crystal & space group & case & experimental value & method & volume [Å³/atom] \\
\hline
ordered Mg$_{0.5}$Zn$_{0.5}$O & R3m & under 2.5 GPa & - & r2SCAN & 11.6 \\
AlB2As3 & Cm & - & - & HSE06 & 16.5 \\
CaMgLaAg & F-43m & - & - & PET-MAD-S 1.6 (machine-learned potential) & 28.4 \\
Nb$_6$CN$_2$ & P312 & - & - & HSE12 & 13.3 \\
R-niobium pentoxide & - & [001] axis strained uniaxially by -1% & unstrained Nb2O5 (C2/m): volume 14.64 Å³/atom (diffraction) & r2SCAN & 13.9 \\
IrSn$_2$ & Fm-3m & - & volume 21.22 Å³/atom (diffraction) & LDA & 21.1 \\
In4Ga3P3As4 & R3m & +1.5% uniaxial strain along [0001] & - & PBEsol & 24.8 \\
ordered Mg$_3$Al$_{0.5}$In$_{0.5}$ & P4/mmm & - & - & PET-OMat-S (machine-learned potential) & 21.8 \\
ordered Hg$_{0.25}$Cd$_{0.75}$O & Pmmm & - & - & HSE12s & 13.2 \\
MnCo$_5$Pd$_2$ & I4/mmm & - & - & MACE-MPA-0 (machine-learned potential) & 12.5 \\
InAl$_2$NSb$_2$ & Cm & - & - & LDA & 21.7 \\
ordered AlP$_{0.75}$Sb$_{0.25}$ & Amm2 & - & - & GFN1-xTB (tight binding) & 22.1 \\
ScGe$_2$NbO$_6$ & Amm2 & - & - & PET-OMAD-S (machine-learned potential) & 13.4 \\
HfMoC & Fmmm & - & - & PBEsol & 12.7 \\
CaGeSe$_2$ & R-3m & - & - & rev-vdW-DF2 & 24.9 \\
Ag$_3$TaSSe$_3$ & R3m & biaxially strained by -2.25% in the (0001) plane & - & PET-OMat-S (machine-learned potential) & 29.5 \\